Simulation summary

DFT (PBEsol) predicts that Mg3Hg3Se2S4 (Cm) has a volume per atom of 25.0 Å3/atom.
rVV10 predicts that InBr2I (C2/m) has a volume per atom of 35.9 Å3/atom.
r2SCAN meta-GGA predicts that NaMg2InSeS3 (Cm) has a volume per atom of 25.4 Å3/atom.
MS1 predicts that wurtzite SiGe (P6_3mc) (biaxially strained by -1.2% in the (0001) plane) has a volume per atom of 20.8 Å3/atom.
HSE06 hybrid DFT predicts that Cd3Zn2S4Te (Imm2) has a volume per atom of 24.7 Å3/atom.
DFT-LDA gives Hf3N4 (C2/m) (-2.25% biaxial strain in the (001) plane) a volume per atom of 12.2 Å3/atom. Measurements on unstrained Hf3N4 (I-43d) find a volume of 10.75 Å³/atom (diffraction).
DFT (PBEsol) gives LaScP2 (P4/mmm) a volume per atom of 22.8 Å3/atom.
HSEsol gives NbVRuC (P-6m2) a volume per atom of 12.1 Å3/atom.
DFT (PBEsol) predicts that HgZnSTe (R3m) has a volume per atom of 26.5 Å3/atom.
r2SCAN+SOC predicts that NbPt3 (Pm-3m) (biaxially strained by +0.5% in the (001) plane) has a volume per atom of 15.7 Å3/atom. In experiments on unstrained NbPt3 (P21/m), the volume is 15.35 Å³/atom (diffraction).
r2SCAN meta-GGA gives Ba3Sc2Cu2O5Te2 (I4/mmm) a volume per atom of 18.6 Å3/atom.
PET-MAD-S 1.6 (machine-learned potential) gives Pb3S2Te (P-3m1) a volume per atom of 29.4 Å3/atom.
PET-OMAD-S (machine-learned potential) gives InGa2NAs2 (Imm2) a volume per atom of 19.9 Å3/atom.
DFT (PBEsol) predicts that CsSrH2F (P4/mmm) (at 1 GPa) has a volume per atom of 21.0 Å3/atom.
HSE06 hybrid DFT gives MgGeZn2O4 (Pmm2) a volume per atom of 13.5 Å3/atom.
DFT (PBEsol) predicts that Sc4GaAl3N8 (R3m) has a volume per atom of 9.9 Å3/atom.
DFT-LDA predicts that Sr2TeBr2 (R-3m) (+2.25% uniaxial strain parallel to [0001]) has a volume per atom of 34.9 Å3/atom.
DFT-LDA predicts that MgBiS2Br (C2/m) has a volume per atom of 22.9 Å3/atom.
DFT (PBEsol) predicts that YPdGa6 (P4/mmm) has a volume per atom of 18.0 Å3/atom.
PET-OMAD-S (machine-learned potential) gives RbNa2Sc3S6 (Cm) a volume per atom of 21.5 Å3/atom.
PET-OMat-S (machine-learned potential) gives In5GaAs2Sb4 (P3m1) a volume per atom of 33.3 Å3/atom.
DFT (PBEsol) gives CaAg2Ge2 (Fmmm) a volume per atom of 19.8 Å3/atom. In experiments on CaAg2Ge2 (I4/mmm), the volume is 20.49 Å³/atom (diffraction).
r2SCAN meta-GGA predicts that HfWRuC (P-6m2) has a volume per atom of 13.8 Å3/atom.
r2SCAN meta-GGA predicts that BaSr2Tl3S3Cl3 (Cm) (+2% biaxial strain in the (001) plane) has a volume per atom of 33.0 Å3/atom.
r2SCAN+rVV10 predicts that aluminum arsenide (P4/nmm) has a volume per atom of 22.9 Å3/atom. When AlAs (F-43m) is measured, the volume is 22.67 Å³/atom (diffraction).
PET-OMAD-S (machine-learned potential) gives In3BP4 (P-4m2) a volume per atom of 21.3 Å3/atom.
HSE06 hybrid DFT gives MnNiAl (P4/nmm) a volume per atom of 11.3 Å3/atom.
r2SCAN+D3(BJ) predicts that Mg3Zn3GeO8 (C2/m) has a volume per atom of 9.9 Å3/atom.
PET-OMat-S (machine-learned potential) predicts that VO2 (Fm-3m) has a volume per atom of 9.2 Å3/atom. Measurements on VO2 (P21/c) find a volume of 9.79 Å³/atom (diffraction).
CHGNet 0.3.0 (machine-learned potential) predicts that Ti3MoCuNi (I4/mmm) (biaxially strained by +2% in the (110) plane) has a volume per atom of 14.8 Å3/atom.
r2SCAN+D3(BJ) gives SrGaN (P4/nmm) (-1% uniaxial strain along [100]) a volume per atom of 18.3 Å3/atom.
r2SCAN meta-GGA predicts that Ta6NiPt3 (Amm2) has a volume per atom of 16.5 Å3/atom.